DFT results

the study of a defect (r2SCAN+rVV10, against HSE06's band edges) gives interstitial Ga in Mg3Te2Se [Cc] a defect formation enthalpy at mid-gap EF under the growth conditions most favourable to the defect of 1.53 eV and an energy to form the interstitial from its elemental reservoir at a mid-gap Fermi level of 1.53 eV. DFT (r2SCAN) gives a (10-13) slab of Ce3Al4Si6 [P-3m1] a surface energy per unit area of 0.8 J m-2. DFT (r2SCAN) predicts that ThFe4Co [P-6m2] has a density of 9.39 g/cm3, an energy relative to the most stable decomposition products of 64 meV/atom, a cohesive energy (E_coh) of 4.91 eV/atom and a DOS(EF) of 0.63 per eV per atom. DFT (r2SCAN) gives a (100) slab of chromium tantalate (CrTaO4) [I41md] an adsorption energy of intact H2 (r²SCAN) of -0.35 eV. DFT (r2SCAN) gives cubic Laves phase HfCr2 a G-modulus of 68 GPa and a Young's modulus (Y) of 150 GPa. DFT (r2SCAN) gives Pt8Al [I4/mmm] a density of 19.49 g/cm3, an energy relative to the most stable decomposition products of -13 meV/atom, a cohesive energy (E_coh) of 5.79 eV/atom and a DOS(EF) of 0.96 per eV per atom. hybrid DFT (HSE06) predicts that rhombohedral aluminum carbide has a volume of 11 A^3/atom. Experiment gives Al4C3 (R-3m) a volume of 11.42 Å³/atom (diffraction). r2SCAN+D4 gives a (0001) slab of Bi2GeSe4 [R3m] a surface energy per unit area of 0.1 J m-2. DFT (r2SCAN) gives In3CrO6 [R-3] a formation energy from the elements of -2.0 eV/atom. the study of a defect (r2SCAN, against HSE06's band edges, with one trapped carrier's self-interaction removed) predicts that N on S's site in zinc-blende BeS [F-43m] has a defect formation enthalpy at mid-gap EF under the growth conditions most favourable to the defect of 0.99 eV. HSE06 with spin-orbit coupling gives CdSnSb2 [I-42d] a computed bandgap of 0.0 eV. DFT (r2SCAN) gives a (112) slab of La2Al7 [C2/m] a surface energy per unit area of 1.0 J m-2. DFT (r2SCAN) predicts that yttrium pyrogermanate (Y2Ge2O7) [C2/m] has a density of 4.66 g/cm3, an energy relative to the most stable decomposition products of 23 meV/atom and a cohesive energy (E_coh) of 6.09 eV/atom. r2SCAN+rVV10 gives interstitial H in La2BiTe [R-3m] an Eb of one added H atom of -0.03 eV, a change in cell volume induced by one extra hydrogen atom of 1.0 Å3 and a total magnetic moment of the cell with one extra H atom relative to the pristine cell of 0.00 Bohr magnetons. the study of adsorption in HSE06+D4 (starting from r2SCAN's structures) gives the (0001) surface of Ag3Au3In [P63/m] an energy change on hydrogen adsorption using the HSE06 hybrid functional with Grimme's D4 dispersion of 0.07 eV, an energy change on chlorine adsorption using the HSE06 hybrid functional with Grimme's D4 dispersion of -0.83 eV and a ΔE_H* − ΔE_Cl* at the HSE06-D4 level of 0.90 eV. DFT (r2SCAN) gives a (013) slab of Zn2AlO2N [Imm2] (remark: may be polar) a surface energy per unit area of 1.7 J m-2. DFT (r2SCAN) predicts that the (111) surface of B2 LuAu [Pm-3m] has a work function φ of 3.2 eV. DFT (r2SCAN) gives a (111) slab of Mn2FeZnN [P4/mmm] a surface energy per unit area of 1.8 J m-2. DFT (r2SCAN) gives a (10-14) slab of HfTiN2 [R-3m] a surface energy per unit area of 1.6 J m-2. DFT (r2SCAN) predicts that Sc3NiC4 [Immm] has a B0 of 185 GPa. r2SCAN+rVV10 gives Ag8PbCd3Si4Te8Se8 [C2] a density of 5.86 g/cm3, an energy relative to the most stable decomposition products of 78 meV/atom and a cohesive energy (E_coh) of 3.19 eV/atom. a search for surface states (r2SCAN) predicts that strontium orthostannate (Sr2SnO4) [P42/ncm] has a computed energy depth to which empty surface states extend into the bandgap of 0.09 eV, a computed energy by which filled surface states extend into the bandgap of 0.19 eV and a computed part of the energy gap Eg taken up by surface states of 0.28 eV. r2SCAN+rVV10 gives Ta2V3Ge [P63/mmc] a B0 of 203 GPa. DFT (r2SCAN) gives Sr8Pd23NbO32 [Imm2] a B0 of 168 GPa.